Compound & Space group & System & Functional & Remark & Result & experiment \\
\hline
Ga4Cr & Im-3m, cubic & - & DFT-PBE & - & DOS near EF (about ±0.4 eV) 0.137 states/eV per atom & - \\
PbHfSr2O6 & P4/mmm, tetragonal & - & DFT-PBEsol & without LO-TO splitting & highest Γ-point phonon frequency 764 cm⁻¹ & - \\
SnCd3Pt3Sb & Pmm2, orthorhombic & - & DFT-PBEsol & - & DOS near EF (about ±0.2 eV) 0.310 states/eV per atom & - \\
Co2BeO3 & Imm2, orthorhombic & -1% biaxial strain in the (001) plane & AM05 & - & highest spin moment of any atom 2.137 Bohr magnetons & - \\
In4NAs3 & R3m & -2.4% biaxial strain in the (10-10) plane & DFT (LDA) & - & unit-cell parameter c 39.34 Å; theoretical density 6.167 g/cm^3; average distance from each atom to its closest neighbor 2.407 Å; shortest N–X distance (X in the first shell) 2.124 Å; maximum distance from N to its first-shell neighbors 2.508 Å; (10-10) out-of-plane strain 2.678 % & - \\
AlHf4N3 & P6_3/mmc, hexagonal & - & PW91 & - & average volume per atom 14 Å3/atom & - \\
VTaGe2Si2 & Cm, monoclinic & - & WC & doubtful: it includes the strain energy of another functional's geometry & formation enthalpy -0.3 eV per atom & - \\
ordered Sb2S1.5Te1.5 & - & nanosheet, +2% biaxial strain in its plane & DFT-PBE & - & average distance from each atom to its closest neighbor 2.725 Å; thickness d from the bottommost to the topmost atom 7.312 Å; shortest Sb–X distance (X in the first shell) 2.507 Å; maximum distance from Sb to its first-shell neighbors 3.267 Å & - \\
alpha-quartz SiO2 & P3221 & -2.4% biaxial strain in the (0001) plane & non-SCC DFTB (tight binding) & - & average volume per atom 12 Å3/atom & unstrained SiO2 (P3221): volume 12.56 Å³/atom (298 K, diffraction) \\
MoNbS3Se & P3m1, trigonal & - & rev-vdW-DF2 & - & DOS near EF (about ±0.2 eV) 0.457 states/eV per atom & - \\
AlSc2N3 & C2/m, monoclinic & - & PET-OMat-S (machine-learned potential) & - & formation enthalpy -1.7 eV per atom & - \\
VTa3O10 & Pm, monoclinic & +0.75% biaxial strain in the (100) plane & DFT-r2SCAN & - & average volume per atom 14 Å3/atom & - \\
Sb2FeGaO6 & R3, rhombohedral & -2% biaxial strain in the (0001) plane & DFT-PBE & doubtful & electron band mass 7.59 m_e & - \\
Ta2AlLuSe8 & Cm, monoclinic & - & PET-MAD-S 1.6 (machine-learned potential) & - & average volume per atom 26 Å3/atom & - \\
SnTiSr2O6 & Fm-3m, cubic & - & HSEsol & - & computed lowest direct bandgap 4.676 eV & - \\
CoPd5Si2Ge & Pm, monoclinic & - & DFT-r2SCAN & - & DOS near EF (about ±0.2 eV) 0.433 states/eV per atom & - \\
Cu2CeGe2 & I4/mmm, tetragonal & - & DFT-PBEsol & - & average volume per atom 17 Å3/atom & - \\
Sn4Ge3C & P-43m, cubic & at 3 GPa & DFT-PBE & - & unit cell dimension a 5.839 Å; theoretical density 5.879 g/cm^3; average distance from each atom to its closest neighbor 2.411 Å; shortest Ge–X distance (X in the first shell) 2.619 Å; maximum distance from Ge to its first-shell neighbors 2.619 Å; dilatation ΔV/V -4.734 % & - \\
MgPb2Se3 & P-3m1, trigonal & - & DFT (LDA) & - & average volume per atom 25 Å3/atom & - \\
Cu & - & - & rSCAN & - & DOS near EF (about ±0.2 eV) 0.283 states/eV per atom; ⟨vF⟩ 11.56 10⁵ m/s & - \\
Cd2Cu2N & P4/mmm, tetragonal & at 6 GPa & DFT-r2SCAN & - & DOS near EF (about ±0.2 eV) 0.341 states/eV per atom & - \\
C & R-3, rhombohedral & - & non-SCC DFTB (tight binding) & - & E − E(diamond structure) 924.5 meV atom⁻¹ & - \\
β-Sn3N4 & - & - & DFT-r2SCAN & - & computed energy band gap 0.5 eV & Sn3N4 (Fd-3m): band gap 1.6 eV (powder, soft X-ray absorption and emission spectroscopy) \\
Mg5Cd5S2Se8 & Cm, monoclinic & - & DFT-PBE & - & mean distance between the magnesium site and the 4 closest atoms 2.577 Å & - \\
Sr3HfMn2O9 & P4mm & -2.25% biaxial strain in the (001) plane & DFT-PBEsol & - & total magnetic moment per atom 0.0 μB/atom & - \\
2H-WSe2 & - & - & GFN1-xTB (tight binding) & - & electron band mass 0.56 m_e & - \\
W2TaMo & P4/mmm, tetragonal & - & DFT-PBEsol & - & lowest Γ-point phonon frequency excluding acoustic modes (imaginary reported as negative) 149.8 cm⁻¹ & - \\
rock-salt CsBr & Fm-3m & -4.5% biaxial strain in the (001) plane, other dimensions held & GW (G₀W₀@LDA) & - & computed energy band gap 6.7 eV & unstrained CsBr (Pm-3m): band gap 7.3 eV \\
TaNb3Se6 & Pm & -1% biaxial strain in the (001) plane & PET-OMat-S (machine-learned potential) & - & strain energy 1.271 meV atom⁻¹; direction-averaged in-plane stress σip (positive for tension) -1.004 GPa & - \\
HfSiO4 & R-3m, rhombohedral & - & PBE0@PBE & - & computed lowest direct bandgap 6.223 eV & - \\
CuLi2TeS3I & Cm, monoclinic & +2% biaxial strain in the (010) plane, other dimensions held & DFT-PBE & - & average distance from each atom to its closest neighbor 2.435 Å; shortest Li–X distance (X in the first shell) 2.544 Å & - \\
MnTiSr2O6 & P4/mmm, tetragonal & +2% uniaxial strain along [100], other dimensions held & DFT-PBEsol & not the ground state & highest spin moment of any atom 2.736 Bohr magnetons; strain energy 4.486 meV atom⁻¹; uniaxial stress (tension positive) 5.941 GPa & - \\